Simulation summary

crystal  space group  system  functional  remark  computed band gap [eV]  measured
Al4TeSeP2  Fmm2, #42  at p = 3 GPa  DFT (LDA)  -  0.0  -
Ba2TiSnO6 (barium titanium tin oxide)  P4/mmm, #123  -  DFT-HSE06  -  3.9  -
K5PS4Cl2  Amm2, #38  -  LAK  -  3.0  -
BiInSe3  -  sheet  DFT-r2SCAN  -  1.5  -
InAl2As3 (indium aluminum arsenide)  P3m1, #156  in the unit cell of GaAl2As3  PBE0@PBE  -  2.2  -
SnZnO2 (tin zinc oxide)  P4/nmm, #129  -  HSE06@PBE  -  1.9  -
HfZr3O8 (hafnium zirconium oxide)  P-4m2, #115  -2.4% (001) biaxial strain, out-of-plane dimension fixed  DFT-HSE06  -  5.9  -
Hg2SeTe  P3m1, #156  -  PBE0  doubtful: the k-mesh, or the interpolation on it, may be too coarse  0.6  -
AsAl3B2N6  P3m1, #156  at p = 3 GPa  rev-vdW-DF2  -  0.0  -
TaTiRu2Rh2Co2  Pmmm  +1.2% biaxial strain in the (001) plane  DFT-PBEsol  -  0.0  -
B1 barium monoxide  -  -  PBE+D4  -  2.0  band gap 4.2 eV (single crystal)
Mo2SSe2Te  P3m1, #156  under biaxial strain of +0.8% in the (0001) plane  PBE0@PBE  -  1.5  -
B1 sodium fluoride  -  -  DFT-PBE  -  6.7  band gap 11.5 eV
BaPt5  P6/mmm  -1.5% biaxial strain in the (0001) plane  DFT-r2SCAN  -  0.0  -
ZrTiSe4 (zirconium titanium selenide)  P-4m2, #115  -  DFT-r2SCAN  -  0.2  -
ZrNbN2 (zirconium niobium nitride)  P4/mmm, #123  -  revPBE  -  0.0  -